Calculated properties

crystal; symmetry; system; theory; calculated band gap [eV]; observed
HfO2; #137; -1% strain applied along the [001] axis; GW (G0W0 from PBE); 6.03; unstrained HfO2 (amorphous): band gap = 5.7 eV (electron energy loss spectroscopy)
PdNa2C2; #164; -; GGA-PBEsol; 0.72; smallest direct gap = 2.09 eV (powder, diffuse reflectance)
GaInN2; #160; -; HSE06@PBE; 1.17; In0.5Ga0.5N (alloy, wurtzite, P63mc): band gap = 1.75 eV (film, 295 K, optical absorption)
SnBiSbSe4; -; sheet; PW91; 0.55; -
GaAl2As3; I-4m2; +2% biaxial strain in the (001) plane; GGA-PBE; 0.82; -
SbAl2P3; #156; -; HSE; 0.00; -
Bi4GaAl3; #215; (001) biaxial strain, ε = -1%; GGA-PBEsol; 0.00; -
Cd3SSeTe; Imm2; +2% biaxial strain in the (001) plane; PW91; 0.45; -
Mg3ZnO4; Imm2; -1% uniaxial strain along [100]; HSE06@PBE; 4.13; -
GaP; R-3m; +1% biaxial strain in the (11-20) plane; HSE06@PBE; 1.32; GaP (phase not stated): band gap = 2.26 eV (indirect, p-type)
CdCs2S2O6; #166; P = 6 GPa; GGA-PBEsol; 3.62; -
NbAlO4; #65; +2.4% (010) biaxial strain, out-of-plane dimension fixed; GW (G0W0 from PBE); 2.85; -
rocksalt NaI; -; (110) biaxial strain, ε = +2.4%; PW91; 3.44; unstrained NaI (Fm-3m): band gap = 5.8 eV
4H-Si; -; -; B3LYP; 2.04; Si (phase not stated): band gap = 1.12 eV (indirect, intrinsic)
alpha-TeO2; -; -; HSE06@PBE; 3.99; optical gap = 3.75 eV (α)
HfLi2TeO6; #146; -; HSE; 4.97; band gap = 3.98 eV (powder)
Y4LaN5; #166; (0001) biaxial strain, ε = +2%; vdW-DF-cx; 0.16; -
Li4MnCo3O8; R-3m; -; optB88-vdW; 0.00; -
MoWS4; #187; (0001) biaxial strain, ε = -2%; GW (G0W0 from LDA); 1.35; unstrained MoWS4 (alloy, P63/mmc): band gap = 1.4 eV (photoluminescence at ambient conditions)
BiAsSe2Te; #160; -; GW (G0W0 from PBEsol); 0.64; -
ZnMgTl2H6; #225; (110) biaxial strain, ε = +2.4%; WC; 0.64; -
tetragonal perovskite TiPbO3; -; (100) biaxial strain, ε = -1.5%; GW (G0W0 from PBE); 3.34; -
SnTiCd2O6; #146; (0001) biaxial strain, ε = -1.6%; r²SCAN; 2.88; -
Ge3Si3N8; #5; +1% strain along the [100] axis, no transverse cell relaxation; HSE06@PBE; 4.13; -